According to PBEsol, Cd2HgZn3Te6 in P3m1 (P3m1 order with 10% unlike pairs) has a calculated band gap of 0.17 eV.

At the PBEsol level, rhombohedral F₅In₄Li in R-3m (cell parameters taken from Na₄LiF₅) shows a calculated band gap of 0.00 eV.

At the GW (G₀W₀@PBE) level, monoclinic HfO₄Zr in Pc (pressure: 10 GPa) shows a calculated band gap of 5.89 eV.

At the r²SCAN level, MgAgAs-type GePtTi shows a calculated band gap of 1.09 eV.

According to WC, a sheet of Mo2SeTe3 has a calculated band gap of 1.16 eV.

According to r²SCAN, cubic Br₆Cs₃Sc in Fm-3m has a calculated band gap of 3.82 eV.

According to HSE06@PBE, cubic perovskite AlBiO₃ in Pm-3m has a calculated band gap of 3.02 eV.

According to PBEsol, rhombohedral Cl₄PbSn in R-3m has a calculated band gap of 2.88 eV.

At the PBEsol level, LaBiAl2O6 in P4/mmm shows a calculated band gap of 3.06 eV.

At the HSEsol level, hexagonal NbP in P6₃/mmc shows a calculated band gap of 0.00 eV. Experiment gives NbP (I41md) a band gap of 0 eV (a metal, no gap).

At the AM05 level, monoclinic MoSi₆TaV in P2 (+2.4% (001) biaxial strain) shows a calculated band gap of 0.00 eV.

According to PBE0@PBE, tetragonal InNbO₄ in P-4m2 (pressure: 6 GPa) has a calculated band gap of 4.68 eV.

According to PBEsol, a two-dimensional (2D) nanosheet of OSn has a calculated band gap of 2.46 eV.

At the revPBE level, karrooite (MgTi2O5) in Cmcm shows a calculated band gap of 2.84 eV. Measurements on it find a band gap of 3.6 eV (298 K).

According to HSE06@PBE, dolomite-type B₂O₆SnSr in R-3 (+1% (0001) biaxial strain) has a calculated band gap of 5.30 eV.

At the HSE06@PBE level, orthorhombic CCaO₃ in Pnma (+2.4% (001) biaxial strain) shows a calculated band gap of 7.09 eV.

At the HSE06@PBE level, β-quartz O₂Si (under biaxial strain of +2.4% in the (10-10) plane, other dimensions fixed) shows a calculated band gap of 7.08 eV. Experiment gives unstrained O2Si (quartz, P3121) a band gap of 9.0 eV (approximate).

At the PBE level, Ge2Si3 in R3m (-2.4% biaxial strain in the (0001) plane) shows a calculated band gap of 0.16 eV.

According to GFN1-xTB (tight binding), wurtzite BP (+0.5% (0001) biaxial strain) has a calculated band gap of 2.59 eV. When unstrained BP (adamantine, F-43m) is measured, the band gap is 2.0 eV (300 K).

At the HSE06@PBE level, tetragonal Ba₂O₉Sn₃Sr in P4/mmm (+3% (001) biaxial strain) shows a calculated band gap of 2.22 eV.

At the PBE level, In3AlP4 in R3m shows a calculated band gap of 0.87 eV. When In3AlP4 (alloy, P63mc) is measured, the band gap is 2.05 eV (nanostructure, 300 K, cathodoluminescence).

At the PBEsol level, trigonal CNNb₂ in P3m1 ([1-100] axis strained uniaxially by +3.6%) shows a calculated band gap of 0.00 eV.

At the optB88-vdW level, orthorhombic Fe₄STe₃ in Pmm2 (+1% (100) biaxial strain) (remark: doubtful) shows a calculated band gap of 0.00 eV.

At the vdW-DF2 level, monoclinic AgH₈Li₂N₄Na in C2 ([001] axis strained uniaxially by +1.2%) shows a calculated band gap of 2.28 eV.

According to HSE06, a two-dimensional (2D) nanosheet of BiCl₃ has a calculated band gap of 4.24 eV.

At the PBE level, a two-dimensional (2D) nanosheet of S₂W (both in-plane lattice constants changed by +0.5%) shows a calculated band gap of 1.73 eV.

According to r²SCAN, tetragonal SSeZn₂ in P-4m2 (under biaxial strain of +2.4% in the (110) plane, other dimensions fixed) has a calculated band gap of 1.79 eV.

According to LDA, trigonal In₄SSeTe₂ in P3m1 (remark: doubtful: the gap is so narrow that the bands may be crossed or inverted) has a calculated band gap of 0.06 eV.

According to GW (G₀W₀@PBE), zinc blende CdSe in F-43m has a calculated band gap of 1.19 eV. Measurements on it find a band gap of 1.7 eV (sphalerite, 300 K, direct).

According to PBE, monoclinic Br₃K₄P₃ in Cm (pressure: 1.5 GPa) has a calculated band gap of 1.49 eV.

According to PBEsol, trigonal C₄Nb₃Ta₂Ti₃ in P3m1 (+3.6% (0001) biaxial strain) has a calculated band gap of 0.00 eV.

According to r2SCAN+rVV10, rhombohedral As₂PbSn in R3m has a calculated band gap of 0.34 eV.